DFT results

crystal  symmetry  theory  remark  magnetic moment [μB/atom]  experiment
scacchite (MnCl2)  R-3m  GGA-PBE  in its own antiferromagnetic order  0.00  -
UO2  Fm-3m, #225  r2SCAN+U  in its own antiferromagnetic order  0.00  -
rock-salt VO  Fm-3m  r2SCAN+D3  in its own antiferromagnetic order  0.00  -
C15 TaCo2  -  GGA-PBE  -  0.22  -
Mn2Al3Si3O11(OH)3  P21/m, #11  BLYP  in its own antiferromagnetic order  0.00  -
hexagonal Sc3In  P63/mmc  AM05  -  0.28  net moment = 0.0338 μB/atom (extrapolated to 0 K, by magnetisation measurements)
BaNiF4  Cmc21, #36  HSE06  in its own antiferromagnetic order  0.00  -
berthierite (FeSb2S4)  Pnma  r2SCANh  in its own antiferromagnetic order  0.00  -
Ca3Fe2Si3O12  Ia-3d  revTPSS  in its own antiferromagnetic order  0.00  -
full-Heusler Ru2VSi  -  r2SCAN+D3  in its own antiferromagnetic order  0.00  -
L12 FePd3  -  vdW-DF-cx  -  1.07  saturation moment per atom = 1 μB (Cu3Au type, approximate value)
green phase BaDy2CuO5  -  GGA-PBE  in its own antiferromagnetic order; 4f moments left out  0.00  -
D022 VPt3  I4/mmm  GGA-PBEsol  in its own antiferromagnetic order  0.00  saturation moment per atom = 0.025 μB (4.2 K, high-field magnetization to 150 kOe)
Heusler Ru2MnSi  -  MS2  in its own antiferromagnetic order  0.00  -
γ′-Ni3Al  -  revTPSS  -  0.20  saturation moment per atom = 0.0563 μB (magnetization measurement)
nine-layer rhombohedral BaRuO3  -  AM05  -  0.00  BaRuO3 (3C cubic perovskite, Pm-3m): saturation moment per atom = 0.16 μB